Simulation summary

CrGe2S3 (Immm), +2.4% uniaxial strain along [001] by DFT-PBEsol → calculated band gap Eg 0.00 eV
ordered Hf0.75Zr0.25Se2 (P2/m, No. 10) by PBE+D3(BJ) → calculated band gap Eg 0.18 eV
PbTe (P6_3/mmc, No. 194), (0001) plane strained biaxially by -1.5% by B3PW91 (remark: doubtful: the run may have ended in a false, metastable or unconverged electronic or spin state) → calculated band gap Eg 0.62 eV; vs measured: unstrained PbTe (Fm-3m): band gap = 0.26 eV
ordered Cd0.5Zn0.5O (P3m1, No. 156), under +4.5% shear between [0001] and [1-100] by DFT-r2SCAN → calculated band gap Eg 0.23 eV
CrZr10Sb5 (I422, No. 97), [110] axis strained by +2%, remaining dimensions unchanged by DFT-PBEsol → calculated band gap Eg 0.00 eV
NiCo2Fe3 (Cmmm, No. 65), (001) plane strained biaxially by -1% by DFT-PBE → calculated band gap Eg 0.00 eV
ordered PbZr0.5Ti0.5O3 (Pmm2, No. 25), +3.6% (001) biaxial strain, out-of-plane dimension fixed by DFT-PBE → calculated band gap Eg 2.39 eV
MgSc2S4 (Fd-3m), started as I41/amd by DFT-HSE06 → calculated band gap Eg 2.62 eV; vs measured: band gap = 3.0 eV (powder, 300 K, optical)
NaLaZr2O6 (Pmma) by LAK → calculated band gap Eg 4.35 eV
TiBaTe3 (P6_3/mmc, No. 194), (0001) plane strained biaxially by +2% by DFT-PBEsol → calculated band gap Eg 0.00 eV
TiSO5 (Pnma, No. 62), -1% strain applied along the [010] axis by DFT-PBEsol → calculated band gap Eg 2.18 eV
AlIn6BN2P6 (Imm2, No. 44) by DFT-HSE06 (remark: doubtful: the step to a band edge, which was taken from another method's bands, may not hold here) → calculated band gap Eg 0.00 eV
PbSb2O6-type CaSb2O6 (P-31m, No. 162), +0.75% strain applied along the [1-100] axis by PBEsol+D3(BJ) → calculated band gap Eg 2.65 eV; vs measured: unstrained CaSb2O6 (P-31m): band gap = 5.0 eV (powder, optical)
Sn2Ni2Cu3Ag (Pm, No. 6), (001) plane strained biaxially by +2% by DFT-PBE → calculated band gap Eg 0.00 eV
C (Fd-3m), at 2 GPa by DFT-PBEsol → calculated band gap Eg 4.07 eV; vs measured: C (diamond, Fd-3m) at ambient pressure: band gap = 5.4 eV (0 K)
low cristobalite (SiO2), -1.5% strain applied along the [001] axis by GLLB-SC → calculated band gap Eg 9.72 eV; vs measured: unstrained SiO2 (phase not stated): band gap = 9.0 eV (300 K)